[DFT (LDA)] KYTi2O6 (space group Amm2): directionally averaged hole effective mass (harmonic mean) = 1.282 mₑ
[DFT-PBEsol] Co3Pt3Al2 (space group Fmmm): density of states within about 0.2 eV of the Fermi energy = 1.091 states/eV per atom, degree of spin polarisation around EF = -73.22 %, largest on-site spin moment = 1.563 μB
[DFT (LDA)] ScB2P3 (space group Cmcm): density of states within about 0.4 eV of the Fermi energy = 0.274 states/eV per atom
[DFT (LDA)] Sb2SeTe2, sheet: directionally averaged hole effective mass (harmonic mean) = 0.231 mₑ
[PET-OMat-S (machine-learned potential)] Ag9InSn2 (space group P-6m2), -1.2% biaxial strain in the (11-20) plane: volume per atom = 19.7 Å3/atom
[DFT-PBEsol] ordered GeS0.5Se0.5 (space group R-3m): volume per atom = 20.2 Å3/atom
[SevenNet-l3i5 (machine-learned potential)] Mo2Ru3Co (space group Cm): volume per atom = 14.1 Å3/atom
[PET-MAD-S 1.6 (machine-learned potential)] MgSbF5 (space group P21/c), +1.6% biaxial strain in the (010) plane: volume per atom = 13.9 Å3/atom
[PET-OMat-S (machine-learned potential)] NiAuSi4 (space group P4/mmm), at 3 GPa: volume per atom = 15.6 Å3/atom
[vdW-DF] TaNb2N3 (space group P-3m1), at 10 GPa: density of states within about 0.2 eV of the Fermi energy = 0.439 states/eV per atom
[DFT (LDA)] BaO (space group P4/nmm), on the lattice of PbO: theoretical band-gap energy = 2.01 eV [measured: unstrained BaO (Fm-3m): band gap = 3.9 eV]
[PET-MAD-S 1.6 (machine-learned potential)] ordered PtGe0.5Si0.5 (space group Pmn21), +1.5% biaxial strain in the (010) plane: E_strain = 4.048 meV/atom, half-trace of the in-plane stress tensor (compression negative) = 2.579 GPa
[PBE+D3(BJ)] PbHgSeTe (space group P63mc), +2.4% biaxial strain in the (0001) plane, other dimensions held: average nearest-neighbor distance = 2.833 Å, min. Se–1NN distance = 2.617 Å, first-shell Se bond distance (max.) = 2.617 Å
[DFT-PBEsol] C, sheet, +2% uniaxial strain in its plane, at right angles to a shortest lattice vector, other dimensions held: work function φ = 4.39 eV
[DFT-PBEsol] LiPd2Ga (space group Fm-3m), on the lattice of LiPd2Sn: density of states within about 0.2 eV of the Fermi energy = 0.478 states/eV per atom, average band velocity magnitude at EF = 6.154 10⁵ m/s
[DFT-PBE] tetragonal LaOF (space group P4/nmm), -2.4% uniaxial strain along [110]: theoretical band-gap energy = 4.59 eV
[DFT-PBE] BaTiO3 (space group Amm2), +4.5% uniaxial strain along [100], other dimensions held: average nearest-neighbor distance = 2.083 Å, min. Ti–1NN distance = 1.844 Å, first-shell Ti bond distance (max.) = 2.265 Å
[DFT-r2SCAN] CeNi2Ga2 (space group I4/mmm) (remark: doubtful): magnetic moment per atom = 0.21 μB per atom
[DFT-r2SCAN] Li2TaNbO6 (space group Fm-3m), at 5 GPa: lattice parameter along the a axis = 7.806 Å, volumetric mass density = 5.359 g/cm³, average nearest-neighbor distance = 2.112 Å, min. Li–1NN distance = 2.760 Å, first-shell Li bond distance (max.) = 2.760 Å, volumetric strain = -2.255 %
[DFT (LDA)] InCrO3 (space group R3c), +1% biaxial strain in the (11-20) plane: magnetic moment per atom = 0.60 μB per atom
[rev-vdW-DF2] ordered GeS0.25Se0.75 (space group Pm), -1% biaxial strain in the (001) plane (remark: doubtful): directionally averaged hole effective mass (harmonic mean) = 0.569 mₑ
[PBE+D3(BJ)] ScSbSe2Te (space group R3m): C33 = 68.28 GPa, C44 = 27.14 GPa, Poisson's ratio (Hill) = 0.238
[rev-vdW-DF2] GeSiCSn (space group P3m1): enthalpy of formation = 0.42 eV per atom
[HSE06@PBE] wurtzite BN, +1.5% biaxial strain in the (0001) plane, other dimensions held: theoretical minimum direct band gap = 9.734 eV [measured: BN (hexagonal (h-BN), P63/mmc): smallest direct gap = 6.4 eV (film, 300 K, photocurrent spectroscopy)]